DFT results

1. NiCrO$_4$ in C2/m, monoclinic, sheet, 2-layer stack: DFT (LDA) cleaving energy 0.39 J m⁻²
2. WSTe in P6$_3$mc, hexagonal, sheet, 1 layer thick: DFT-PBE (remark: doubtful) ionisation energy 4.26 eV
3. TiNbB$_2$ (100) surface in Pmn2$_1$, orthorhombic, 9.3 Å thick film: DFT-PBE average nearest-neighbor distance ⟨d$_{NN}$⟩ 2.050 Å, vertical distance between the film's topmost and bottommost nuclei 7.768 Å, min. internuclear distance 1.740 Å
4. Hf$_2$Sn$_2$S$_3$Se$_5$ in Pm, monoclinic, $\mathrm{Cl_{Se}}$ (site 2 of 5), 1 out of 10: DFT-PBE (remark: doubtful: it includes the strain energy of another functional's geometry) ΔE$_{sub}$ -1.19 eV
5. Cd$_4$H$_5$F$_3$ in P$\bar{4}$3m, cubic: PBE+D3 (remark: doubtful: it includes the strain energy of another functional's geometry) mixing energy relative to CdF$_2$ and CdH$_2$ in the Fm$\bar{3}$m structure -13.72 meV/atom
6. InGaAlN$_3$ (11$\bar{2}$0) surface in P3m1, trigonal, 8.1 Å thick film: HSE06@PBE calculated energy band gap 2.03 eV
7. sinoite (Si$_2$N$_2$O), (110) surface plane, 14.2 Å thick film: DFT-PBE average nearest-neighbor distance ⟨d$_{NN}$⟩ 1.667 Å, vertical distance between the film's topmost and bottommost nuclei 12.59 Å, min. internuclear distance 1.613 Å
8. ordered Mg$_{0.25}$Zn$_{0.75}$O (100) surface in Imm2, orthorhombic, 5.2 Å thick film: rigid-ion Morse (force field) surface energy σ 1.15 J m⁻²
9. TaSe$_2$, neutral $\mathrm{V_{Ta}}$ in a sheet, Se-rich case, periodic cell with 36 atoms: MACE-MPA-0 (machine-learned potential) E$_{form}$ 1.09 eV
10. Sn$_2$GeSeTe$_2$ in P3m1, trigonal: DFT-PBEsol calculated max. energy gap near E$_F$ 0.263 eV, calculated HOMO-LUMO energy gap ΔE$_{HL}$ 0.263 eV
11. Al5GeH18 in Cm, middle pair: DFT-PBE (remark: doubtful: it includes the strain energy of another functional's geometry) energy of the pair relative to the two isolated defects -0.513 eV
12. CoNiCu in Imm2, (010) surface, 9.0 Å film: DFT-PBE DOS within ~0.2 eV of E$_F$ 1.220 states/eV per atom, spin polarisation near the Fermi level -75.96 %, largest on-site spin moment 1.936 μB
13. Sc$_2$Se$_3$ (010) surface in Pnma, orthorhombic, 3.8 Å thick film: DFT (r2SCAN) electron affinity 4.10 eV
14. LaCoSi, (100) film, about 8 Å thick (on the ordered crystal's own axes), with Ga for the outermost Si: hybrid DFT (HSE06) calculated energy band gap 0.00 eV
15. InAl$_2$P$_3$ in P3m1, trigonal, neutral $\mathrm{V_{P}}$ (next to 3 Al and 1 In), calculated in a cell of 24 atoms: DFT-PBE mean radial shift ⟨Δr⟩ of the defect's first neighbours (negative if inward) -0.122 Å, maximum atomic displacement in the host lattice 0.770 Å
16. SrCaCd$_4$Sb$_4$ in C2/m, monoclinic: DFT (r2SCAN) mean interatomic distance between calcium and its 6 nearest neighbouring atoms 3.303 Å, mean interatomic distance between strontium and its 6 nearest neighbouring atoms 3.342 Å
17. LaGaSe$_3$ in R3c, rhombohedral: DFT-PBE lattice parameter a 7.129 Å, lattice parameter c 22.14 Å, volumetric mass density 4.555 g/cm³, average nearest-neighbor distance ⟨d$_{NN}$⟩ 2.482 Å, mean interatomic distance between gallium and its 3 nearest neighbouring atoms 2.348 Å
18. GeSb$_2$S$_2$Te$_2$ in R3m, rhombohedral: rVV10 lattice parameter a 4.134 Å, lattice parameter c 40.23 Å, volumetric mass density 5.317 g/cm³, average nearest-neighbor distance ⟨d$_{NN}$⟩ 2.842 Å, average layer spacing d$_{avg}$ 13.41 Å
19. tetragonal scheelite BiVO$_4$ (001) surface, 8.7 Å thick film: PBE+U (remark: doubtful: it includes the strain energy of another functional's geometry) surface energy σ 0.35 J m⁻²
20. Al$_2$MnCu in P4/mmm, tetragonal: WC net magnetic moment μ 0.50 μ_B/atom
21. SnPt$_2$S$_2$Te$_2$Se$_2$, sheet: DFT (r2SCAN) electron affinity 4.32 eV
22. Zn3CdAs8 in C222: DFT (r2SCAN) calculated max. energy gap near E$_F$ 0.682 eV, calculated HOMO-LUMO energy gap ΔE$_{HL}$ 0.682 eV
23. BaPt$_5$ in P6/mmm, hexagonal: DFT-PBE lattice parameter a 5.607 Å, lattice parameter c 4.351 Å [experiment: a = 5.51, c = 4.34 Å (quoted from Pearson's handbooks)]
24. AuPS$_4$ (100) surface in I$\bar{4}$, tetragonal, 9.8 Å thick film: DFT-PBEsol ionisation energy 5.57 eV
25. Zn2SeS in Pmn21, (100) surface, 7.8 Å film: DFT-PBE (remark: doubtful: it includes the strain energy of another functional's geometry) surface energy σ 0.34 J m⁻²
26. InAl$_5$N$_6$ in Cm, monoclinic: DFT (LDA) calculated max. energy gap near E$_F$ 2.693 eV, calculated HOMO-LUMO energy gap ΔE$_{HL}$ 2.693 eV
27. LiCd in R$\bar{3}$m, rhombohedral, $\mathrm{In_{Cd}}$, 6.25% In doping: DFT-PBEsol lattice parameter a 3.022 Å, lattice parameter c 14.28 Å, doped-site bond distance d$_{avg}$, averaged over the 12 nearest neighbours 3.002 Å, atomic volume change ΔΩ/Ω$_0$ 0.795 %
28. ScGa$_2$PO$_7$ in Cm, monoclinic: SevenNet-0 (machine-learned potential) heat of formation -2.41 eV atom⁻¹
29. ordered InP$_{0.75}$As$_{0.25}$ in I$\bar{4}$2m, tetragonal, neutral $\mathrm{V_{P}}$ (site 2 of 2), calculated in a cell of 32 atoms: DFT-PBEsol calculated max. energy gap near E$_F$ 0.367 eV, calculated HOMO-LUMO energy gap ΔE$_{HL}$ 0.000 eV
30. Ta$_2$Nb$_2$SiN$_2$ in F222, orthorhombic: LAK DOS within ~0.4 eV of E$_F$ 0.464 states/eV per atom
31. WMoO6 in P4/n, N substituting for O (next to 1 Mo), 8.33% N: DFT-PBE total spin moment m$_s$ of the cell 0.994 μB, largest on-site spin moment 0.317 μB
32. LuNi$_2$Si$_2$ in I4/mmm, tetragonal, neutral $\mathrm{V_{Ni}}$, biaxially strained by -1% in the (001) plane, cell of 25 atoms: DFT-PBEsol mean radial shift ⟨Δr⟩ of the defect's first neighbours (negative if inward) -0.199 Å, maximum atomic displacement in the host lattice 0.200 Å